1. Sr2Co2O5 (Ima2): LAK average volume per atom 13.8 Å3/atom [experimental value: volume 13.36 Å³/atom (diffraction)]
2. potassium metaborate (R-3c): vdW-DF3-opt2 formation enthalpy -2.44 eV/atom [experimental value: formation enthalpy -981.6 kJ/mol (298.15 K)]
3. monoclinic HfO2 (P21/c): r²SCAN+D3 calculated E_g (direct) 4.68 eV [experimental value: smallest direct gap 5.61 eV (monoclinic, powder, 300 K, diffuse reflectance)]
4. α-nickel monosulfide (P63/mmc): PBE0 G (polycrystalline average) 53.0 GPa, isotropic Young's modulus 137 GPa, isotropic Poisson ratio ν 0.291, elastic stiffness c11 189 GPa, elastic stiffness c12 76.6 GPa, elastic stiffness c13 66.6 GPa
5. AgBiP2Se6 (R-3): HSE06+D3 a-axis lattice constant 6.585 angstrom, c-axis length 38.574 angstrom [experimental value: a = 6.652, c = 39.615 Å (293 K, diffraction)]
6. Nb2AlC MAX phase (P63/mmc): r²SCAN+D4 (remark: without LO-TO splitting) top zone-centre optical mode 638 1/cm
7. BGSe (Pc): HSEsol calculated band gap 2.57 eV [experimental value: band gap 2.91 eV (80 K)]
8. cubic GaV4Se8: RPBE magnetic moment 0.38 Bohr magnetons per atom [experimental value: GaV4Se8 (rhombohedral lacunar spinel, R3m): saturation moment per atom 0.06462 μB (single crystal, in a saturating field, SQUID magnetometry)]
9. rock-salt uranium mononitride: PBE a-axis lattice constant 4.869 angstrom [experimental value: a = 4.89 Å]
10. Ca2Mg5Si8O22(OH)2 (C2/m): LDA ε_∞ 2.82
11. manganese bismuth telluride (R-3m): r²SCAN+rVV10 formation enthalpy -0.34 eV/atom
12. CsDyCdSe3 (Cmcm): r²SCAN+rVV10 average volume per atom 30.9 Å3/atom [experimental value: volume 31.00 Å³/atom (153 K, diffraction)]
13. RbY(TeO3)2 (Pnma): vdW-DF3-opt2 formation enthalpy -2.03 eV/atom
14. zinc-blende AlP (F-43m): revPBE elastic stiffness c33 123 GPa, elastic stiffness c44 60.0 GPa, elastic stiffness c66 60.0 GPa
15. cadmium telluride, on the r2SCAN+rVV10 structure: HISS calculated E_g (direct) 1.90 eV [experimental value: band gap 1.5 eV (zinc blende)]
16. chalcopyrite AGS: HSE06+D3 (remark: the highest polar mode's) zone-center TO phonon frequency 383 1/cm